Simulation summary

α-gallium oxide (space group R-3c)
functional: DFT (r2SCAN)
transverse speed of sound in a polycrystal: 3.985 km/s
elastic Debye temperature: 621.7 K
experiment: Ga2O3 (C2/m): Debye temperature 562 K (single crystal, from elastic constants measured by resonant ultrasound spectroscopy)

Y4Pt3Pd (space group P4/mmm)
functional: PET-OMat-S (machine-learned potential)
elastic constant C44: 34.52 GPa
Poisson's ratio (Hill average): 0.341
longitudinal speed of sound in a polycrystal: 3.893 km/s
transverse speed of sound in a polycrystal: 1.911 km/s
elastic Debye temperature: 229.9 K

NbAg4 (space group I4/m), (001) in-plane biaxial strain of -1%
functional: hybrid DFT (HSE06)
theoretical band gap: 0.00 eV

K2Ca2BiAs (space group P4mm), (001) in-plane biaxial strain of +0.75%
functional: DFT-LDA
energy relative to the unstrained cell: 0.401 meV/atom
mean in-plane stress, positive in tension: 0.247 GPa

MgAlIn2 (space group I-4m2), (001) in-plane biaxial strain of -1.5%
functional: DFT (r2SCAN)
volume: 21.7 Å³/atom

ScZrTi2As2 (space group I4mm), in the ScZrTi2Sb2 lattice
functional: DFT (r2SCAN)
mean distance to the nearest neighbour: 2.852 Å
mean distance from the As site to its 9 nearest neighbours: 2.892 Å

HfNb2TaN4 (space group P3m1), in the HfNb2VN4 lattice
functional: HSE12+SOC
density of states within about 0.2 eV of the Fermi level: 0.132 states/eV per atom

Y2Ru3Ni (space group R-3m), on the lattice of Sc2Ru3Ni
functional: optB88-vdW
density of states within about 0.2 eV of the Fermi level: 0.638 states/eV per atom